Calculated properties

With PBEsol, we obtain for orthorhombic CsAuTe in Pmma an average volume per atom of 38.6 Å³/atom. Experimentally, it has a volume of 39.55 Å³/atom (diffraction).